Computed values

CHGNet 0.3.0+D3(BJ) (machine-learned potential) predicts that GaSF [R3m] (under 6 GPa) has a softest optical mode frequency at q = 0 (negative if unstable) of 139.4 cm⁻¹. PBEsol+SOC gives GaGdO$_{3}$ [R$\bar{3}$c] (remark: doubtful) a direction-averaged hole mass m$_{h}$ (harmonic mean) of 1.804 m_0. GGA-PBEsol predicts that SnNi$_{5}$ [Cmmm] has a magnetic moment per atom of 0.0 μB per atom. GGA-PBEsol gives Mg3GeN [Pm-3m] a softest optical mode frequency at q = 0 (negative if unstable) of 162.1 cm⁻¹. SOGGA predicts that In$_{4}$CN$_{2}$O [I$\bar{4}$2m] has a calculated E$_{gap}$ of 0.0 eV. HSE gives CuSr$_{2}$O$_{3}$ [Immm] a cell volume per atom of 14 Å3/atom. When it is measured, the volume is 14.54 Å³/atom (diffraction). GGA-PBEsol predicts that ScBaF$_{5}$ [P4/mmm] has a cell volume per atom of 13 Å3/atom. DFT-LDA gives ZrNbSe4 [I-4m2] a cell volume per atom of 22 Å3/atom. OFR2 predicts that Al$_{8}$CoSc$_{2}$ [P4/mmm] has a DOS near E$_{F}$ (about ±0.4 eV) of 0.332 states/eV per atom. r2SCAN+rVV10 predicts that HfMgN$_{2}$ [P3m1] has a calculated E$_{gap}$ of 2.8 eV. HISS gives PbSc [Cmcm] a DOS near E$_{F}$ (about ±0.2 eV) of 0.400 states/eV per atom and an average Fermi velocity of 5.901 10⁵ m/s. GGA-PBEsol gives GdTeSe$_{2}$O [P4/nmm] a ΔH$_{f}$ of -1.6 eV/atom. HSE03+SOC predicts that Au$_{2}$TaMg [Pmmm] has a calculated E$_{gap}$ of 0.0 eV. GGA-PBEsol gives HgBeS$_{2}$ [Cm] (biaxially strained by +1.5% in the (001) plane, cell otherwise fixed) (remark: without LO-TO splitting) a top zone-centre optical mode of 534 cm⁻¹. r2SCAN+D3(BJ) predicts that Hf$_{4}$S$_{7}$Te [Pm] has a cell parameter a of 6.347 angstrom, a unit-cell parameter b of 3.667 angstrom, a cell parameter along the c axis of 12.19 angstrom, a density ρ of 6.236 g cm⁻³, an average nearest-neighbor distance ⟨d$_{NN}$⟩ of 2.564 angstrom and a lattice parameter β (conventional cell) of 90.15 degrees. r²SCAN predicts that NaGeO$_{6}$I [P312] has a cell volume per atom of 12 Å3/atom.